Calculated properties

HfZrS₃Se (Cm) | r2SCAN+D3(BJ) | theoretical minimum direct energy gap 1.117 eV
In4Al2AsSb5 (P3m1), +1% biaxial strain in the (0001) plane | PBEsol | mean atomic volume 32.1 A^3/atom
Ca₂GaSbO₆ (C2/m) | PBEsol (remark: without LO-TO splitting) | highest-frequency Γ mode without LO–TO splitting 741 cm^-1
V₃W₅ (Im-3m), +1.5% (110) biaxial strain, out-of-plane dimension fixed | PET-OMat-S (machine-learned potential) (remark: without LO-TO splitting) | highest-frequency Γ mode without LO–TO splitting 278 cm^-1
In5Ga2P5As2 (R3m), at 1 GPa | r2SCAN+D3(BJ)-ATM | theoretical Eg 0.62 eV
Cu₃Sn (P6₃/mmc), (11-20) in-plane biaxial strain of +1.5% | r2SCAN | theoretical Eg 0.00 eV [expt.: unstrained Cu3Sn (phase not stated): band gap = 0 eV (a metal, no gap)]
BaAuCdGe2 (I-4m2) | BLYP | DOS within ~0.2 eV of EF 0.284 states/eV per atom
NbAs₂ (niobium diarsenide) (P6₄22) | HSE06 | mean atomic volume 16.5 A^3/atom [expt.: NbAs2 (C2/m): volume = 18.01 Å³/atom (295 K, diffraction)]
TaMo₅Pt₂ (P-4m2) | HSE06 (remark: doubtful: it includes the strain energy of another functional's geometry) | formation energy from the elements -0.17 eV/atom
RbAu₃Si (R3m) | optB88-vdW | formation energy from the elements -0.25 eV/atom
Be₃MgS₃Se (P3m1) | PBEsol | harmonic mean of the directional hole effective masses 0.569 mₑ | Voigt–Reuss–Hill shear modulus 37.36 GPa | modulus of elasticity (Hill average) 96.74 GPa | C11 135.3 GPa | C12 49.29 GPa
Ge₂Te₃ (P-31m) | LDA | mean atomic volume 27.5 A^3/atom